Simulation summary

## HgF2 in Fm-3m
BLYP results
mean atomic volume: 16 Å³/atom
measured: volume 14.17 Å³/atom (diffraction)

## K$_2$Se$_6$Sn$_2$Zn in P4/ncc, r2SCAN+rVV10 optimized structure
B3LYP results
calculated direct band gap: 2.84 eV

## zinc-blende CdS in F-43m
vdW-DF2 results
bulk modulus B: 46 GPa
measured: CdS (wurtzite, P63mc): bulk modulus 62.6 GPa

## Ni$_3$V$_2$O$_8$ (nickel orthovanadate) in Cmce
RPBE results
a: 6.009 Å
b: 11.608 Å
c: 8.358 Å
measured: a = 5.933, b = 11.385, c = 8.239 Å (diffraction, on the paper's own axes)

## AlB2-type MgB2 in P6/mmm
r2SCAN meta-GGA results
elastic stiffness c33: 282 GPa
elastic stiffness c44: 75.3 GPa
elastic stiffness c66: 197 GPa

## La$_3$LuSe$_6$ in Pnnm
r2SCAN meta-GGA results
calculated E$_g$: 0.8 eV
measured: band gap 1.26 eV (powder, diffuse reflectance)

## wurtz-stannite AgCd$_2$GaS$_4$
revPBE+D3 results
formation enthalpy: -0.6 eV atom⁻¹

## rock-salt samarium(II) telluride, valence configuration includes 4f
r²SCAN+U results
sound velocity, longitudinal: 3.29 km/s
transverse sound speed c$_T$: 1.95 km/s
θ$_D$: 190 K
measured: Debye temperature 151 K (NaCl type, 298 K, diffraction, X-ray Debye-Waller factors)

## TlGaTe2 in I4/mcm
HSE06, corrected for spin-orbit coupling results
formation enthalpy: -0.4 eV atom⁻¹

## K$_3$YF$_6$ (potassium hexafluoroyttrate) in P2$_1$/c
HSEsol results
highest Γ phonon frequency (with NAC): 478 1/cm

## YAl$_2$ (yttrium dialuminide) in Fd$\bar{3}$m
PBE0 results
formation enthalpy: -0.6 eV atom⁻¹
measured: formation enthalpy -151 kJ/mol (298 K)

## CeNaP$_2$Se$_6$ in P2$_1$/c, r2SCAN+rVV10 optimized structure
CAM-B3LYP results
calculated direct band gap: 5.72 eV

## layered perovskite Sr2RuO4 in I4/mmm
HSE06 hybrid DFT results
isotropic modulus of rigidity: 76.4 GPa
effective isotropic Young modulus Y: 195 GPa
ν (polycrystalline): 0.276
elastic stiffness c11: 304 GPa
elastic stiffness c12: 73.6 GPa
elastic stiffness c13: 74.8 GPa
measured: shear modulus 66.8 GPa (a Voigt average, at room temperature, from the elastic constants, on a single crystal), C11 235 GPa (single crystal, 4 K, pulse-echo ultrasound), C12 128 GPa (single crystal, 4 K, pulse-echo ultrasound), C13 71 GPa (300 K, resonant ultrasound spectroscopy)

## rock-salt ytterbium(II) telluride
OFR2 results
isotropic modulus of rigidity: 32.6 GPa
effective isotropic Young modulus Y: 77.2 GPa
ν (polycrystalline): 0.184
elastic stiffness c11: 118 GPa
elastic stiffness c12: 2.2 GPa
elastic stiffness c13: 2.2 GPa

## CoP$_3$ (cobalt triphosphide) in Im$\bar{3}$
HSE06 hybrid DFT results
bulk modulus B: 160 GPa
measured: bulk modulus 152 GPa (skutterudite)

## orthorhombic Bi2ZnB2O7 in No. 32
HSE06 hybrid DFT results
isotropic modulus of rigidity: 49.6 GPa
effective isotropic Young modulus Y: 127 GPa
ν (polycrystalline): 0.278
elastic stiffness c11: 167 GPa
elastic stiffness c12: 55.6 GPa
elastic stiffness c13: 64.5 GPa

## half-Heusler titanium cobalt antimonide
HSE06+D3 results
elastic stiffness c33: 341 GPa
elastic stiffness c44: 86.7 GPa
elastic stiffness c66: 86.7 GPa

## Br$_5$Pb$_2$Rb in I4/mcm
r2SCAN meta-GGA results
atomisation energy per atom: 2.95 eV atom⁻¹

## fluorite europous fluoride
r²SCANh results
long-wavelength transverse optical (TO) phonon frequency: 191 1/cm
measured: zone-centre TO phonon 194 cm⁻¹ (fluorite, 298 K)

## Pd(IO$_3$)$_2$ (palladium(II) iodate) in Pbca
PBE+D3 results
mean atomic volume: 15 Å³/atom
measured: volume 14.76 Å³/atom (293 K, diffraction)

## cubic strontium titanium trioxide
HSE06 hybrid DFT results
formation enthalpy: -3.3 eV atom⁻¹
measured: formation enthalpy -397 kcal/mol (perovskite, 298 K)

## Bi12SiO20 in I23
HSE06 hybrid DFT results
isotropic modulus of rigidity: 25.0 GPa
effective isotropic Young modulus Y: 65.4 GPa
ν (polycrystalline): 0.310
elastic stiffness c11: 118 GPa
elastic stiffness c12: 26.7 GPa
elastic stiffness c13: 26.7 GPa
measured: shear modulus 33 GPa, Young's modulus 84 GPa, Poisson's ratio 0.28, C11 128 GPa (295 K), C12 30.2 GPa

## siderite (iron(II) carbonate)
HSEsol results
formation enthalpy: -1.6 eV atom⁻¹
measured: formation enthalpy -740.57 kJ/mol (siderite, 298 K)

## SrHfO$_3$ (strontium hafnium oxide) in Pnma
DFT (PBE) results
calculated E$_g$: 4.2 eV
measured: SrHfO3 (Pnma): band gap 6.1 eV (film, spectroscopic ellipsometry)